First-principles data

Crystal	Space group	Case	Functional	Remark	Result	experiment
Mo<sub>3</sub>Nb<sub>2</sub>Ti	Cmm2	-	r²SCAN+D3(BJ)-ATM	-	volume 16.4 Å^3/atom	-
GeNiPd	P4/nmm	substitutional Au impurity at the Ni site, 1 in 8	r2SCAN	-	a 3.657 Å; cell length c 6.246 Å; ⟨d⟩ from the doped site to its 8 NNs 2.575 Å; volumetric strain based on volume per atom 3.157 %	-
Al<sub>5</sub>As<sub>8</sub>BGa<sub>2</sub>	Fmm2	-	r2SCAN	-	calculated maximum bandgap in the neighbourhood of the Fermi energy 1.473 eV; calculated electronic gap between occupied and empty levels 1.473 eV	-
Ni3Si4	C2/m	(010) surface, 5.4 Å film	r2SCAN	-	work function φ 4.92 eV	-
GeO<sub>8</sub>TiZr<sub>2</sub>	C222	-	DD-r²SCANH	-	calculated maximum bandgap in the neighbourhood of the Fermi energy 5.284 eV; calculated electronic gap between occupied and empty levels 5.284 eV	-
AlMgPt	Pnma	neutral Pt-site vacancy, 24-atom cell	vdW-DF-cx	-	DOS within ~0.4 eV of E<sub>F</sub> 0.346 states/eV per atom	-
Au<sub>3</sub>BaSi	P2<sub>1</sub>/m	substitutional As impurity at the Si site, 1 in 6	N12	-	DOS within ~0.4 eV of E<sub>F</sub> 0.370 states/eV per atom	-
(110)-oriented Pt<sub>3</sub>Zn<sub>2</sub> surface	P4/mmm	7.9 Å film	HSE06	-	work function φ 4.94 eV	-
AlC<sub>2</sub>Nb<sub>2</sub>W	P3m1	neutral W-site vacancy (6-fold site), 48-atom cell, from the pure elements	r²SCAN+SOC	-	energy of formation 1.29 eV	-
As<sub>2</sub>Cd	I4<sub>1</sub>22	substitutional Sr impurity at the Cd site, 1 in 16	PBEsol	-	calculated maximum bandgap in the neighbourhood of the Fermi energy 0.404 eV; calculated electronic gap between occupied and empty levels 0.404 eV	undoped As2Cd (tetragonal, I4122): band gap = 1.0 eV
rutile-type IrO<sub>2</sub>	-	-	r²SCAN+SOC	-	DOS within ~0.4 eV of E<sub>F</sub> 0.438 states/eV per atom	-
Sn3Ge3STe5	P1	neutral S interstitial, 24-atom cell	AM05	-	calculated electronic gap between occupied and empty levels 0.085 eV	-
Li2PtO3	C2/m	-	r2SCAN	-	a 5.194 Å; length of lattice vector b 8.986 Å; cell length c 5.071 Å; density 7.673 g/cm³; average nearest-neighbour interatomic distance 2.055 Å; lattice parameter β (conventional cell) 110.0 deg	a = 5.184 Å (on the paper's own axes)
ordered Cd<sub>0.8</sub>Zn<sub>0.2</sub>Se	R3m	-	HSE06	-	heat of formation -0.77 eV per atom	-
GeMn<sub>2</sub>Ni<sub>5</sub>	Pbam	substitutional Zn impurity at the Ni site (site 3 of 3), 1 in 20	r2SCAN	-	a 5.033 Å; length of lattice vector b 10.01 Å; cell length c 3.736 Å; ⟨d⟩ from the doped site to its 12 NNs 2.584 Å; volumetric strain based on volume per atom 1.196 %	-
BiS<sub>2</sub>Sc<sub>4</sub>	P2<sub>1</sub>/m	substitutional Sn impurity at the Bi site, 1 in 4	LDA	-	DOS within ~0.4 eV of E<sub>F</sub> 0.657 states/eV per atom	-
AgAlCu<sub>5</sub>Pt	R3m	substitutional Pb impurity at the Ag site, 1 in 4	r²SCAN+SOC	doubtful: it includes the strain energy of another functional's geometry	substitution energy E<sub>sub</sub> 0.70 eV	-
ordered Sn<sub>0.25</sub>Ge<sub>0.75</sub>	C2/m	neutral antisite Sn on the Ge sublattice (site 6 of 6), 32-atom cell, Sn-rich	WC	doubtful: it includes the strain energy of another functional's geometry	energy of formation 0.24 eV	-
AsBrS	P2<sub>1</sub>/m	2D slab, 1 layer	rVV10	-	IP 6.47 eV	-
PdZn<sub>8</sub>	I4/mmm	-	BEEF-vdW	doubtful: it includes the strain energy of another functional's geometry	heat of formation -0.09 eV per atom	-
Ge<sub>2</sub>TaTi<sub>2</sub>	P4/mbm	-	PBEsol+DMFT	-	maximum dynamically screened moment of a d shell in the paramagnetic state 0.096 μB; largest instantaneous d-shell moment m<sub>inst</sub> 1.618 μB; quasi-particle mass in units of the bare band mass 1.095	-
BRh<sub>2</sub>RuSc	P4/mmm	neutral H interstitial defect, 30-atom cell, from the pure elements	PET-OMat-S (machine-learned potential)	-	energy of formation -0.37 eV	-
CHf<sub>2</sub>N<sub>5</sub>Zr<sub>4</sub>	Pmmm	neutral antisite C on the N sublattice (site 2 of 3), 48-atom cell	r2SCAN	-	avg. 1NN radial relaxation around the defect (+ outward, − inward) -0.016 Å; largest displacement magnitude among host-lattice atoms 0.025 Å	-
AlGa<sub>5</sub>In<sub>2</sub>P<sub>8</sub>	P3m1	neutral In-site vacancy (site 1 of 2), 48-atom cell	DD-r²SCANH	-	calculated electronic gap between occupied and empty levels 0.000 eV; total spin moment per cell 1 μB; largest atomic spin magnetic moment 0.110 μB	-
In<sub>4</sub>Ni<sub>15</sub>Sn	P4/mmm	-	r2SCAN	doubtful	modulus of rigidity (Hill average) 77.74 GPa; Young's modulus (Voigt–Reuss–Hill average) 203.2 GPa; C11 237.5 GPa; C12 144.9 GPa; C13 144.1 GPa; C33 236.0 GPa	-
Pt<sub>5</sub>S<sub>3</sub>Se<sub>5</sub>Te<sub>2</sub>	P3m1	substitutional As impurity at the S site (site 3 of 3), 1 in 9	r²SCAN+D3(BJ)	-	substitution energy E<sub>sub</sub> 0.26 eV	-
V<sub>3</sub>W<sub>5</sub>	P4/mmm	neutral antisite vanadium on the W sublattice (next to 5 V and 9 W), 32-atom cell, V-rich	HSE06	doubtful: it includes the strain energy of another functional's geometry	energy of formation 0.04 eV	-
La2Y2Ge2O	I4/mmm	(100) surface, 11.3 Å film	r2SCAN	-	DOS within ~0.2 eV of E<sub>F</sub> 0.884 states/eV per atom	-
(11-20)-oriented CdPbS<sub>3</sub>Sn surface	P3m1	8.1 Å film	HSE06	-	calculated bandgap 2.12 eV	-
Se<sub>3</sub>Y<sub>4</sub>Zn	I4/mmm	substitutional P impurity at the Se site (site 1 of 2), 1 in 12	HSE06	-	DOS within ~0.4 eV of E<sub>F</sub> 0.410 states/eV per atom	-
Mn2Ge	P63/mmc	-	PBEsol	-	a 4.110 Å; cell length c 4.976 Å; density 8.328 g/cm³; average nearest-neighbour interatomic distance 2.411 Å; min. internuclear distance 2.373 Å	-
AlTe<sub>4</sub>Zn<sub>2</sub>	P-42m	-	rev-vdW-DF2	-	DOS within ~0.4 eV of E<sub>F</sub> 0.550 states/eV per atom	-